Calculated properties

Task: estimate the MACE-MPA-0 (machine-learned potential) result for Y6GaAlN8 (yttrium gallium aluminum nitride) (P3m1, #156).
Answer: elastic tensor component C44 71.41 GPa, Hill-averaged Poisson ratio 0.339, longitudinal wave velocity of the polycrystalline aggregate 5.518 km/s, shear sound speed (polycrystalline) 2.723 km/s and θ_D^el 361.3 K

Q: What does DFT (PBEsol) give for the Co-Pd-Pt compound Co2PdPt (P2_1/m, #11)?
A: The ρ_calc is 13.48 g/cc, the mean nearest-neighbor separation is 2.543 Å, the unit-cell parameter a is 5.289 Å, the lattice parameter b is 2.653 Å, the c lattice constant is 7.788 Å and the angle β between the conventional lattice vectors a and c is 109.1 °.

Task: estimate the MACE-MPA-0 (machine-learned potential) result for NaBiTe2 (Fdd2).
Answer: atomic volume 34 Å³/atom

Q: What does SCAN give for PdGe (palladium germanide) (P6_3/mmc, #194) (relaxed from the NiAs structure type) (remark: doubtful: it includes the strain energy of another functional's geometry)?
A: The E_form is -0.4 eV atom⁻¹.

Task: estimate the DFT-LDA result for VSnSe4 (vanadium tin selenide) (P-3m1, #164) (FM).
Answer: E_form -0.4 eV atom⁻¹

Task: estimate the PET-OMAD-S (machine-learned potential) result for Na2KS3 (sodium potassium sulfide) (Amm2, #38).
Answer: atomic volume 25 Å³/atom

Q: What does DFT (PBEsol) give for YNaOS (P3m1, #156)?
A: The atomic volume is 25 Å³/atom.

Q: What does PET-OMAD-S (machine-learned potential) give for C15 LaNi2 (Fd-3m) (-4.5% biaxial strain in the (001) plane)?
A: The elastic strain energy is 24.96 meV/atom and the ⟨σ_∥⟩ (tension positive) is -6.378 GPa.

Q: What does rVV10 give for VMoCl6 (vanadium molybdenum chloride) (P-31m, #162)?
A: The atomic volume is 24 Å³/atom.

Q: What does DFT (PBEsol) give for the Mn-Fe-Pd-Ni compound MnFePdNi5 (P4/mmm, #123) (-1.5% (001) biaxial strain)?
A: The density of states N(E) averaged over approximately E_F ± 0.2 eV is 0.777 states/eV per atom, the degree of spin polarisation around E_F is -34.31 %, the highest spin magnetic moment among all atomic sites is 3.201 μB, the elastic strain energy is 4.352 meV/atom and the ⟨σ_∥⟩ (tension positive) is -4.165 GPa.

Q: What does DFT (PBE) give for Mn2PAs (Pmn2_1, #31) (+1.5% (001) biaxial strain)?
A: The magnetic moment is 0.8 Bohr magnetons per atom.

Task: estimate the DFT (PBEsol) result for shandite-type Pd3Pb2S2 (+1% [11-20] uniaxial strain).
Answer: atomic volume 20 Å³/atom

Task: estimate the DFT-LDA result for rhombohedral Sb (R-3m) (+2% biaxial strain in the (0001) plane, other dimensions held).
Answer: elastic strain energy 9.069 meV/atom and ⟨σ_∥⟩ (tension positive) 2.436 GPa

Task: estimate the r2SCAN meta-GGA result for La2TaNbO8 (lanthanum tantalum niobium oxide) (C2, #5) (-1.5% (100) biaxial strain).
Answer: unit-cell parameter a 7.250 Å, lattice parameter b 11.32 Å, c lattice constant 5.102 Å, ρ_calc 6.912 g/cc, mean nearest-neighbor separation 1.983 Å and shortest Ta–X distance (X in the first shell) 1.871 Å

Task: estimate the r2SCAN meta-GGA result for Ti3IrSi4 (titanium iridium silicide) (Pm, #6).
Answer: atomic volume 14 Å³/atom

Task: estimate the MACE-MPA-0 (machine-learned potential) result for FeSi-type OsSi (P2_13, #198).
Answer: atomic volume 13 Å³/atom
In experiments on OsSi (P213), the volume is 13.22 Å³/atom (diffraction).

Q: What does DFT-LDA give for HfV2TiSi8 (hafnium vanadium titanium silicide) (Cm, #8) (+1% (001) biaxial strain)?
A: The density of states N(E) averaged over approximately E_F ± 0.4 eV is 0.491 states/eV per atom.

Q: What does DFT (PBE) give for SnZnSeTe (P3m1, #156)?
A: The lowest optical-branch frequency at the BZ center (negative for an imaginary mode) is 19.76 cm-1.

Q: What does HSE06@PBE give for LiCl (P63mc)?
A: The calculated band gap is 7.3 eV.
Experimentally, LiCl (rock-salt, Fm-3m) has a band gap of 9.5 eV (approximate).

Q: What does DFT (PBEsol) give for the Mg-Al compound MgAl (R-3m, #166) (-3% [1-100] uniaxial strain)?
A: The c lattice constant is 14.49 Å, the ρ_calc is 2.258 g/cc, the mean nearest-neighbor separation is 2.959 Å, the shortest Mg–X distance (X in the first shell) is 2.959 Å, the longest center-to-vertex distance in the Mg coordination polyhedron is 3.063 Å and the average transverse strain is 0.771 %.

Task: estimate the DFT-LDA result for Ge3N4 (P31c, #159) (+2% (0001) biaxial strain).
Answer: calculated band gap 1.9 eV

Q: What does DFT (PBEsol) give for a 2D slab of HfMoN2Cl2?
A: The density of states N(E) averaged over approximately E_F ± 0.2 eV is 0.341 states/eV per atom.

Q: What does DFT (PBE) give for the Ti-W-Co compound TiW3Co8 (P-4m2, #115) (remark: doubtful: it includes the strain energy of another functional's geometry)?
A: The E_form is 0.0 eV atom⁻¹.

Q: What does PBEsol+D3 give for In3P2As (I-4m2, #119)?
A: The atomic volume is 26 Å³/atom.